crystal & space group & system & experiment & functional & remark & result \\
\hline
triclinic C16H20S2 & P-1, #2 & - & - & HSE06+D3(BJ) & doubtful: the cell isn't fully relaxed & volume 9.2 Å³/atom \\
rhombohedral SrZn2Au2Al2 & R-3m, #166 & - & - & r²SCAN & - & density of states within about 0.2 eV of the Fermi level 0.399 states/eV per atom; shear modulus (Hill average) 16.36 GPa; Young's modulus (Hill average) 45.61 GPa; elastic constant C11 128.6 GPa; elastic constant C12 72.40 GPa; elastic constant C13 48.27 GPa \\
YSc3O6 & R-3 & - & - & GGA-PBEsol & - & volume 13.0 Å³/atom \\
CoRhAs2 & Pmc21 & - & - & PET-OMat-S (machine-learned potential) & - & lowest optical phonon at the zone centre (negative if imaginary) 97.11 cm⁻¹ \\
rhombohedral COTe & R3m, #160 & - & - & r²SCAN & - & calculated band gap 3.09 eV \\
tetragonal Sc2Ni4AlSi3 & P-4m2, #115 & - & - & GGA-PBEsol & - & density of states within about 0.2 eV of the Fermi level 0.577 states/eV per atom \\
Sr2ScAgO6 & Fm-3m & - & - & GW (G0W0@r2SCAN) & - & calculated smallest direct gap 2.032 eV \\
orthorhombic copper selenophosphate (Cu3PSe4) & Pmn21, #31 & - & band gap = 1.35 eV (optical band gap) & GW (G0W0@r2SCAN) & doubtful: the result may owe much to the strain of another method's geometry & calculated band gap 0.65 eV \\
thiourea (CH4N2S) phase VI & - & at 4 GPa & - & r2SCAN+D3(BJ) & - & longest distance from S to its first shell of neighbours 1.705 Å; change in volume -15.78 % \\
rhombohedral V3Al2C2N3 & R3m, #160 & -2% biaxial strain in the (10-10) plane & - & MACE-MPA-0 (machine-learned potential) & - & energy relative to the unstrained cell 10.01 meV/atom; mean in-plane stress, positive in tension -9.401 GPa \\
tetragonal LaNiRhSn2 & P4/nmm, #129 & -1.5% biaxial strain in the (001) plane & - & r²SCAN & - & volume 20.6 Å³/atom \\
monoclinic K5AuCl4 & C2/m, #12 & - & - & PET-OMAD-S+D3(BJ) (machine-learned potential) & - & energy of formation -1.66 eV/atom \\
orthorhombic NaMg2InSe4 & Ama2, #40 & - & - & GGA-PBEsol & doubtful & hole mass (harmonic mean over directions) 0.868 m_e \\
hexagonal Ti4InPbN2 & P-6m2, #187 & -1.2% biaxial strain in the (0001) plane & - & MACE-MPA-0 (machine-learned potential) & - & energy relative to the unstrained cell 3.848 meV/atom; mean in-plane stress, positive in tension -3.488 GPa \\
delta-Al3Ni2 & - & +2.25% shear strain between [1-100] and [0001] & - & HSE12 & - & calculated band gap 0.00 eV \\
corundum-type Ti2O3 & R-3c & -1.5% uniaxial strain along [1-100] & unstrained Ti2O3 (R-3c): volume = 10.44 Å³/atom (diffraction) & r²SCAN & - & volume 10.3 Å³/atom \\